{"compound": "AgHgSCl", "space_group": "Pmma", "method": "BEEF-vdW", "hole mass (harmonic mean over directions) [m_e]": 2.004, "shear modulus (Hill average) [GPa]": 4.94, "Young's modulus (Hill average) [GPa]": 13.69, "highest zone-centre vibration of the computed cell [cm⁻¹]": 321.8, "Poisson's ratio (Hill average)": 0.387, "longitudinal speed of sound in a polycrystal [km/s]": 2.195}
{"compound": "Ac4Cl16Cs3K", "space_group": "R-3m, #166", "method": "r2SCAN", "remark": "doubtful", "hole mass (harmonic mean over directions) [m_e]": 4.313}
{"compound": "CdIn3P3Se3Zn2", "space_group": "Cm, #8", "method": "PBEsol", "hole mass (harmonic mean over directions) [m_e]": 0.150, "shear modulus (Hill average) [GPa]": 27.32, "Young's modulus (Hill average) [GPa]": 71.60, "highest zone-centre vibration of the computed cell [cm⁻¹]": 350.6, "energy of mixing from CdInPSe and ZnInPSe in the R3m structure [meV/atom]": -2.258, "Poisson's ratio (Hill average)": 0.310}
{"compound": "yttrium tantalate (YTaO4)", "space_group": "I41md, #109", "method": "PBEsol", "hole mass (harmonic mean over directions) [m_e]": 2.129, "shear modulus (Hill average) [GPa]": 62.83, "Young's modulus (Hill average) [GPa]": 169.8, "elastic constant C11 [GPa]": 397.7, "elastic constant C12 [GPa]": 19.02, "expt.": "YTaO4 (P2/c): Young's modulus = 182 GPa (film, nanoindentation)"}
{"compound": "HgMg2Se4Zn", "space_group": "Cm, #8", "method": "HSE06", "hole mass (harmonic mean over directions) [m_e]": 0.413, "energy of mixing from MgHgSe2 and MgZnSe2 in the Cm structure [meV/atom]": 5.663}
{"compound": "Al6P5Sb", "space_group": "C2, #5", "method": "PBEsol", "remark": "doubtful", "hole mass (harmonic mean over directions) [m_e]": 0.318}
{"compound": "CuSnBiSe3", "space_group": "P21/m", "method": "r2SCAN", "hole mass (harmonic mean over directions) [m_e]": 0.322}
{"compound": "TeSe2", "space_group": "C2", "system": "sheet, 1 layer", "method": "rVV10", "remark": "doubtful", "hole mass (harmonic mean over directions) [m_e]": 0.722}
{"compound": "AgCdInMgS4", "space_group": "Cm, #8", "method": "r2SCAN", "remark": "doubtful", "hole mass (harmonic mean over directions) [m_e]": 0.582}
{"compound": "BiS5SbSn2", "space_group": "Cm, #8", "method": "mBJ", "remark": "doubtful: the gap is so narrow that the bands may be inverted", "hole mass (harmonic mean over directions) [m_e]": 0.286}
{"compound": "Fr4TlBr5", "space_group": "I4", "method": "PBEsol", "remark": "doubtful", "hole mass (harmonic mean over directions) [m_e]": 2.788}
{"compound": "CaNaP", "space_group": "F-43m, #216", "method": "r2SCAN", "remark": "doubtful", "hole mass (harmonic mean over directions) [m_e]": 3.264}
{"compound": "MgCdZn2Si2O8", "space_group": "Pm", "method": "PBEsol", "hole mass (harmonic mean over directions) [m_e]": 1.812, "shear modulus (Hill average) [GPa]": 74.76, "Young's modulus (Hill average) [GPa]": 198.0, "highest zone-centre vibration of the computed cell [cm⁻¹]": 793.4, "energy of mixing from CdZnSiO4 and MgZnSiO4 in the P2/m structure [meV/atom]": 7.244, "Poisson's ratio (Hill average)": 0.324}
{"compound": "IKO6Ti", "space_group": "P312, #149", "method": "PBEsol", "remark": "doubtful", "hole mass (harmonic mean over directions) [m_e]": 5.221}
{"compound": "AlAs2Ga4N3", "space_group": "P1, #1", "method": "LDA", "remark": "doubtful", "hole mass (harmonic mean over directions) [m_e]": 1.242}
{"compound": "CaMgSe4Zn2", "space_group": "Amm2, #38", "method": "r2SCAN", "remark": "doubtful", "hole mass (harmonic mean over directions) [m_e]": 1.671}